Simulation summary

r2SCAN meta-GGA gives La3Au4Zn2 (Amm2) a plasma energy of 3.77 eV, a square root of the mean-square Fermi velocity of 4.48 ×10⁵ m/s, a ρ·λ of 16.2 ×10⁻¹⁶ Ω m², a minimum plasma frequency of 3.65 eV, a largest principal value of ω_p of 3.89 eV and a resistivity scaling figure of merit ρλ for the best axis of 14.5 ×10⁻¹⁶ Ω m².
r²SCAN+rVV10 predicts that NaLaPo2 (R-3m) has a formation energy per atom of -1.38 eV atom⁻¹.
r2SCAN meta-GGA predicts that SrMg5In2 (Immm) has a bulk modulus B of 37 GPa.
r²SCAN+rVV10 shifted to the HSE06 gap gives K3Sr2NpS6 (C2/m) a zero-frequency electronic refractive index of 2.11, an optical permittivity ε_opt of 4.47, an index of refraction at 589 nm of 2.28, a double refraction at long wavelengths of 0.094, a birefringence Δn at 589 nm of 0.153 and a direct absorption edge (α = 1 μm⁻¹) of 2.46 eV.
r2SCAN meta-GGA gives Y2AgZn7 (P-4m2) a dip position in the reflection spectrum of 390 nm and a reflectivity at the bottom of the spectral dip of 38 %.
r²SCAN+rVV10 predicts that CsTiAt3 (P63/mmc) has a shortest Ti–At bond length of 2.99 Å and a shortest Cs–At bond length of 4.19 Å.
r2SCAN meta-GGA gives Sr2RhTeO6 (C2/m) a bulk modulus B of 123 GPa.
r2SCAN meta-GGA predicts that BaSc2Sn2O (P4/mmm) has an avg. Bader vol. (Ba) of 26.9 Å^3, an avg. Bader vol. (Sc) of 11.9 Å^3, an avg. Bader vol. (Sn) of 37.6 Å^3 and an avg. Bader vol. (O) of 15.9 Å^3.
r2SCAN meta-GGA gives Cs2Sr2NpO6 (C2/m) a formation energy per atom of -2.79 eV atom⁻¹.
r²SCAN+rVV10 predicts that PrTbH2I4 (P-6m2) (remark: 4f levels left out) has a hull distance of 7 meV per atom, a density ρ of 6.04 g/cm3 and a ΔH_f (incl. SOC) of -1.405 eV atom⁻¹.
r2SCAN meta-GGA predicts that ScRhPtSn (F-43m) has a Sn 5s electron count per atom (filled states) of 1.3, a DOS-weighted average of E − E_F over occupied Sn 5s states of -8.77 eV, a Sn 5p electron count per atom (filled states) of 2.9 and a DOS-weighted average of E − E_F over occupied Sn 5p states of -4.26 eV.
HSE06 hybrid DFT gives Sc4InN3 (P63/mmc) a computed electronic band gap of 0.00 eV.
r2SCAN meta-GGA gives silver orthovanadate (Ag3VO4) (Pmn21) an electric field gradient V_zz at V of 0.75 ×10²¹ V/m², a η of the EFG at V of 0.22, a magnitude of the V quadrupole coupling constant of 0.944 MHz and a highest V NQR frequency of 0.201 MHz.
r2SCAN meta-GGA gives LaZnGaAl2 (I-4m2) an interband part of Im ε(ω) at a photon energy of 3 eV of 18 and an interband part of Im ε(ω) at a photon energy of 5 eV of 6.8.
r²SCAN+rVV10 predicts that C20H14 (P21) has a mean atomic volume of 9.4 Å³ per atom. As measured, C20H14 (P21) has a volume of 9.96 Å³/atom (180 K, diffraction).
r²SCAN+rVV10 gives RbCdSbBr6 (P312) a computed smallest direct gap including spin–orbit coupling (SOC) of 2.91 eV.
r2SCAN meta-GGA predicts that CrFe2B4 (Immm) has a ρλ product along the least favorable axis of 32.0 ×10⁻¹⁶ Ω m².
r2SCAN meta-GGA gives Mg4CuIn (C2/c) a colour parameter L* of 92, an a* coordinate in CIELAB color space of 0.00, a CIELAB yellow-blue coordinate b* of -1 and a C* (CIELAB color) of 1.
r²SCAN+U predicts that MoSiP3O11 (R-3c) has an electric field gradient V_zz at Mo of -1.41 ×10²¹ V/m², a η of the EFG at Mo of 0.00, a magnitude of the Mo quadrupole coupling constant of 0.751 MHz, a highest Mo NQR frequency of 0.225 MHz, an electric field gradient V_zz at Si of -0.073 ×10²¹ V/m² and a η of the EFG at Si of 0.00.
HSE06 hybrid DFT predicts that GeSb4Te4 (P-3m1) has a computed electronic band gap of 0.00 eV.
r²SCAN+rVV10 predicts that CsThSe2F (P21/m) has a magnitude of the Th quadrupole coupling constant of 1428 MHz, a highest Th NQR frequency of 379 MHz, an electric field gradient V_zz at F of 1.21 ×10²¹ V/m² and a η of the EFG at F of 0.20.
r²SCAN shifted to the HSE06 gap predicts that RbKMgH4 (Cmcm) has a direct absorption edge (α = 1 μm⁻¹) of 4.72 eV, a computed optical absorption onset relative to E_g of 0.34 eV, a direct absorption edge (α = 10 μm⁻¹) of 5.01 eV, a direct absorption coefficient at 589 nm of 0.00 per μm and a maximum theoretical PV efficiency for a 0.5-micrometer-thick absorber (direct absorption only) of 0.0 %.
r2SCAN meta-GGA gives Mn4Fe8GeSi3 (R-3m) a ρλ product along the least favorable axis of 204 ×10⁻¹⁶ Ω m².
r2SCAN meta-GGA predicts that Mg2Pd4Ga3 (C2/m) has a Re(ε) at 633 nm of -10 and an Im(ε) at 633 nm of 10.